Calculated properties

* Ge3Si3N8 in R-3m: PET-OMat-S (machine-learned potential) bulk modulus 251 GPa
* orthorhombic TaWO4 in No. 65, (1 0 0) surface plane, 7.0 Å slab: GGA-PBEsol density of states within about 0.2 eV of the Fermi level 0.640 states/eV per atom
* delafossite PdCoO2 in No. 166, (11-20) surface plane, 4.2 Å slab: DFT-LDA mean distance to the nearest neighbour 1.840 Å, distance between the film's outermost nuclei 2.713 Å, shortest distance between two atoms 1.795 Å
* TaSiAs in P4/nmm, (100) surface, 7.0 Å film: DFT-LDA work function 4.7 eV
* LaCoSi, (100) surface slab, thickness ≈ 8 Å, indices referred to the ordered cell, Sn substituted for the outermost Si: DFT-LDA work function 3.5 eV
* rhombohedral GST124 in No. 160, neutral missing Ge atom (v_{Ge}), periodic cell with 28 atoms: rev-vdW-DF2 mean outward shift of the defect site's first shell of neighbours -0.030 Å, largest shift of a host atom 0.201 Å
* trigonal TiMoC in No. 156, (11-20) surface plane, 6.0 Å slab: GGA-PBE mean distance to the nearest neighbour 2.050 Å, distance between the film's outermost nuclei 4.533 Å, shortest distance between two atoms 1.977 Å
* Ba2BiTaO6 in C2/m, (010) surface, 12.2 Å film: r²SCAN electron affinity 2.4 eV
* ScCuS2 in P3m1, (11-20) surface, 9.3 Å film: MACE-MPA-0 (machine-learned potential) surface energy 0.6 J/m²
* NbOI2 in C2: r2SCAN+D3(BJ) mean spacing of the layers 7.426 Å
* cotunnite-type calcium hydride in No. 62: PET-MAD-S 1.6+D3(BJ) (machine-learned potential) volume 12 Å³ per atom; vs measured: volume = 12.23 Å³/atom (293 K, diffraction)
* rhombohedral MnBi2Te4 in No. 166, nanosheet, N = 2 layers: DFT-LDA largest spin moment on one atom 4.587 μB
* antifluorite potassium sulphide, neutral missing K atom (v_{K}), periodic cell with 24 atoms: GGA-PBEsol net spin moment of the cell 1 μB, largest spin moment on one atom 0.101 μB
* Sn3H, nanosheet: GGA-PBEsol ionization energy 4.5 eV
* B19 TiPd: r²SCAN density of states within about 0.2 eV of the Fermi level 1.069 states/eV per atom, mean Fermi velocity 3.103 10⁵ m/s
* orthorhombic TiTaSi4 in No. 22, (1 1 0) surface plane, 8.3 Å slab: AM05 density of states within about 0.2 eV of the Fermi level 0.535 states/eV per atom
* chalcopyrite CuAlS2 in I-42d, Si substituting for Al, 1 in 8: PET-OMat-S (machine-learned potential) substitution energy 2.4 eV
* monoclinic Li3AlGa2S6 in No. 5: PBE+D3(BJ) volume 19 Å³ per atom
* orthorhombic K2PdO2 in No. 71, (0 1 0) surface plane, 5.3 Å slab: DFT-LDA electron affinity 1.8 eV
* monoclinic RhCu2Ag in No. 10: PET-OMat-S (machine-learned potential) volume 14 Å³ per atom
* tetragonal GaNO4 in No. 82, (1 0 0) surface plane, 9.1 Å slab: GGA-PBEsol electron affinity 4.6 eV
* Ca6As2ICl2Br3 in Pmm2: GGA-PBEsol mean distance from I to its 4 nearest neighbours 3.007 Å
* karrooite (magnesium dititanate), (0 0 1) surface plane, 5.0 Å slab: WC ionization energy 5.8 eV
* tetragonal SrPtGe3 in No. 107, (1 0 0) surface plane, 9.0 Å slab: r²SCAN work function 4.1 eV
* L12 Fe3Pd in No. 221, (1 1 1) surface plane, 6.5 Å slab: GGA-PBE mean distance to the nearest neighbour 2.603 Å, distance between the film's outermost nuclei 4.395 Å, shortest distance between two atoms 2.587 Å
* monoclinic Pd4GeSi in No. 12, (1 0 0) surface plane, 6.6 Å slab: GGA-PBEsol mean distance to the nearest neighbour 2.407 Å, distance between the film's outermost nuclei 4.547 Å, shortest distance between two atoms 2.357 Å
* cubic MgZnAl4O8 in No. 216: GGA-PBEsol computed band gap 4.4 eV
* trigonal ScGaS3 in No. 156: DFT-LDA computed smallest direct gap 1.149 eV
* HgTiN2 in P3m1: GLLB-SC electron effective mass 0.45 electron masses
* Ga4TeSe2S in P3m1, neutral S interstitial, 32-atom cell, from the pure elements: r2SCAN+D3(BJ) (remark: doubtful) formation energy 0.9 eV
* zinc-blende gallium(III) phosphide in No. 216, (1 1 0) surface plane, 9.7 Å slab: rSCAN ionization energy 5.7 eV; vs measured: ionisation energy = 6.01 eV ((110) face)
* rhombohedral In2TeSe in No. 160: r2SCAN+D3(BJ) computed band gap 0.4 eV